Simulation summary

r2SCAN+U run on trigonal Na8ZnMn2O3F8 (space group P3m1, no. 156) finished: calculated energy band gap = 1.26 eV
r2SCAN+rVV10 run on In3AsS6 (space group P-1) finished: heat of formation = -0.60 eV atom⁻¹
r2SCAN+DMFT at 600 K with a fixed double counting, paramagnetic run on trigonal ScZr2NbFe8 (space group P3m1, no. 156) finished: Eg (DMFT, paramagnetic) = 0.0 eV, largest equal-time local moment ⟨m_z²⟩^(1/2) from dynamical mean-field theory (DMFT) = 1.97 μB, largest long-time local moment (z component, paramagnetic DMFT) = 0.80 μB
r2SCAN+U+rVV10 run on orthorhombic CaCuO2 (space group Cmmm, no. 65) finished: V/N = 11.6 A^3/atom
r2SCAN+U run on Mn5SiO12 (space group C2/m), (010) surface finished: γ_surf = 1.27 J/m2
r²SCAN run on orthorhombic BaFeN2 (space group Cmce, no. 64) finished: bulk modulus B0 = 88 GPa
r2SCAN+rVV10 run on hexagonal LaRhSe (space group P63/mmc, no. 194) finished: calculated energy band gap = 0.00 eV
r2SCAN+U run on YTiO3 (space group P-1) finished: magnetic moment per atom = 0.00 Bohr magnetons per atom [measured: YTiO3 (orthorhombic GdFeO3-type perovskite, Pnma): saturation moment per atom 0.168 μB (single crystal, 5 K, SQUID magnetometry)]